Calculated properties

When C11H24BrNO2 (space group P-1) is calculated with r2SCAN+rVV10, the B/G is 2.38, the longitudinal sound velocity is 3.59 km/s, the S-wave velocity V_S is 1.86 km/s, the average elastic wave velocity v_m is 2.08 km/s, the Debye temp. is 304 K and the κ_L,min is 0.98 W/(m K).
When Y5Mg4Pd2 (space group Pbam) is calculated with r2SCAN meta-GGA, the Fermi-level DOS projected onto Y 4d orbitals (per eV per Y atom) is 1.35 and the Fermi-level DOS projected onto Pd 4d orbitals (per eV per Pd atom) is 0.094.
When Eu7Au3 (space group P63mc) is calculated with r2SCAN meta-GGA, the mean atoms-in-molecules (AIM) charge on Eu is 0.83 e and the mean atoms-in-molecules (AIM) charge on Au is -1.93 e.
We ran HSE06 hybrid DFT on Rb2KAlF6 (space group Fm-3m) and found that its calculated band-gap energy is 8.91 eV.
We ran r2SCAN meta-GGA on Tm2Al3Si2 (space group C2/m) and found that its Fermi-level DOS projected onto Tm 5d orbitals (per eV per Tm atom) is 0.42, its Fermi-level DOS projected onto Al 3p orbitals (per eV per Al atom) is 0.16 and its Fermi-level DOS projected onto Si 3p orbitals (per eV per Si atom) is 0.14.
We ran r2SCAN+rVV10 on C12H6N2O9Re2 (space group P-1) and found that its occupation n_5d per Re atom is 6.0, its normalized first moment of the occupied Re 5d projected density of states about the VBM is -2.63 eV, its occupation n_2p per C atom is 2.3, its normalized first moment of the occupied C 2p projected density of states about the VBM is -5.75 eV, its occupation n_2p per O atom is 4.4 and its normalized first moment of the occupied O 2p projected density of states about the VBM is -6.31 eV.
We ran r2SCAN meta-GGA on MgPd2Pt (space group Fm-3m) and found that its Fermi-level DOS projected onto Pd 4d orbitals (per eV per Pd atom) is 0.28 and its Fermi-level DOS projected onto Pt 5d orbitals (per eV per Pt atom) is 0.57.
When Ce3WO6Cl3 (space group P63/m) is calculated with r2SCAN+U, the formation energy relative to the convex hull is 0.0 meV/atom and the calculated density is 6.48 g cm⁻³.
When C14H30O22S2Zn (space group P-1) is calculated with r2SCAN+rVV10, the formation energy relative to the convex hull is 94 meV/atom, the cohesive energy is 4.44 eV per atom and the calculated density is 1.81 g cm⁻³.
When LaRh5Si2 (space group Immm) is calculated with r2SCAN meta-GGA, the unscreened Drude plasma frequency ħω_p is 3.83 eV, the unscreened plasma energy (minimum over polarisation directions) is 3.38 eV, the position of the lowest plasmon resonance is 20.37 eV, the −Re(ε)/Im(ε) at a wavelength of 633 nm is 0.15, the percentage of solar radiation absorbed by an opaque slab is 38 % and the VLT (10 nm film) is 21 %.
We ran r2SCAN shifted to the HSE06 gap on SiO2 (space group I4/mmm) and found that its threshold energy for direct absorption of 1 per micrometer is 9.16 eV, its calculated absorption onset relative to the band gap is 1.91 eV, its threshold energy for direct absorption of 10 per micrometer is 9.51 eV, its α at 589 nm (direct transitions only) is 0.00 per μm and its theoretical maximum power conversion efficiency of a 0.5 μm thick solar cell from direct absorption is 0.0 %.
When K2BePo2 (space group Ibam) is calculated with r2SCAN+rVV10, the formation energy relative to the convex hull is 0.0 meV/atom, the cohesive energy is 2.88 eV per atom, the calculated density is 4.83 g cm⁻³ and the DFT+SOC formation energy is -0.663 eV per atom.
We ran r2SCAN meta-GGA on Hf2NiP (space group P21/m) and found that its DOS at E_F is 0.51 per eV per atom.
We ran r2SCAN+rVV10 shifted to the HSE06 gap on Rb2KScBr6 (space group P21/c) and found that its RI (long-wavelength limit) is 1.73, its high-frequency dielectric constant is 2.99, its 589 nm refractive index is 1.77, its long-wavelength Δn is 0.005, its Δn(589 nm) is 0.006 and its Abbe number V_d is 28.
We ran HSE06 hybrid DFT on AuGeSe3 (space group C2/m) and found that its calculated band-gap energy is 0.00 eV.
When tetragonal MoO2 is calculated with r2SCAN+U, the normalized volume derivative of the magnetic moment, (V/M)(dM/dV) is 0.55 and the bulk modulus is 242 GPa.
When Hf4RhPd3 (space group Pm) is calculated with r2SCAN meta-GGA, the EFG V_zz (Rh) is 8.56 ×10²¹ V/m² and the Rh quadrupolar asymmetry parameter η_Q is 0.01.
We ran r2SCAN meta-GGA on K3MnCrO8 (space group R3m) and found that its occupation n_2p per O atom is 4.7 and its normalized first moment of the occupied O 2p projected density of states about the VBM is -2.42 eV.
In experiments on BaNi2(PO4)2 (R-3), the ordered moment is 2 μB (for Ni, 4.2 K, neutron diffraction). When BaNi2(PO4)2 (space group R-3) is calculated with HSE06 hybrid DFT, the size of the largest magnetic moment inside any nickel atomic sphere is 1.74 μ_B.
When CsK2Mn(PO4)2 (space group C2/m) is calculated with r2SCAN+U, the volume per atom is 14.3 Å³/atom.
When Bi2MgSe4 (space group Fd-3m) is calculated with r2SCAN+rVV10, the Se quadrupolar asymmetry parameter η_Q is 0.00.
We ran r2SCAN meta-GGA on Ra2NdCu2NbO8 (space group P4/mmm) and found that its m*_DOS (electrons) is 1.8 m_0, its effective density of states in the conduction band at room temperature is 6.1e+19 cm^-3, its energy offset of the next same-spin conduction band is 0.00 eV, its hole effective mass m_p* is 0.62 m_0, its hole density-of-states effective mass is 3.2 m_0 and its effective DOS N_v (T = 300 K) is 1.4e+20 cm^-3.
When CaTi2O4 (space group Pmmn) is calculated with r2SCAN+U shifted to the HSE06 gap, the calculated absorption onset relative to the band gap is 0.20 eV, the threshold energy for direct absorption of 10 per micrometer is 2.57 eV, the α at 589 nm (direct transitions only) is 0.00 per μm and the theoretical maximum power conversion efficiency of a 0.5 μm thick solar cell from direct absorption is 15.5 %.
When CaZr(BO3)2 (space group R-3) is calculated with r2SCAN meta-GGA, the EFG V_zz (Ca) is -1.26 ×10²¹ V/m², the Ca quadrupolar asymmetry parameter η_Q is 0.00, the magnitude of e²qQ/h at the Ca site is 1.25 MHz, the Ca NQR frequency ν_NQR (highest line) is 0.267 MHz, the EFG V_zz (Zr) is -3.42 ×10²¹ V/m² and the Zr quadrupolar asymmetry parameter η_Q is 0.00.